DFT results

monoclinic sodium hexafluoroscandate (space group P21/c) was studied in r²SCAN, where its bulk modulus equals 49 GPa. Experimentally, it has a bulk modulus of 46 GPa (single crystal, high-pressure single-crystal X-ray diffraction).

V3MnGa2C2 (space group P3m1) was studied in r²SCAN, where its bulk modulus equals 173 GPa.

Hf3NbIn2 (space group Cmmm) was studied in r²SCAN, where its bulk modulus equals 119 GPa.

Within r²SCAN, tetragonal Y3RuAg2 (space group P4/mmm) is found to have a bulk modulus of 84 GPa.

tetragonal Fe3Co4Ga (space group P4/mmm) was studied in r²SCAN, where its bulk modulus equals 205 GPa.

monoclinic Nb2(PO4)3 (space group C2/c) was studied in r²SCAN, where its bulk modulus equals 84 GPa.

ZrCo4Ga3 (space group R-3m) was studied in r²SCAN, where its bulk modulus equals 161 GPa.

tetragonal Ba2AuScO4 (space group P4/mmm) was studied in r²SCAN, where its bulk modulus equals 97 GPa.